{"formula": "MgGaAlO4", "sg": "R3m", "case": "keeping the MgInAlO4 lattice", "xc": "TASK", "calculated VBM–CBM gap [eV]": 4.02}
{"formula": "wurtzite GaP", "sg": "P63mc", "xc": "WC", "calculated direct band gap [eV]": 1.270, "experiment": "GaP (P63mc): band gap 2.19 eV (nanostructure, film, 10 K, photoluminescence excitation)"}
{"formula": "Ba3Sr3O2S4", "sg": "Cm", "xc": "r2SCAN", "remark": "doubtful", "effective mass of electrons [mₑ]": 0.48}
{"formula": "BaSrCaRuO6", "sg": "I-4", "xc": "PBEsol", "formation energy from the elements [eV/atom]": -2.27}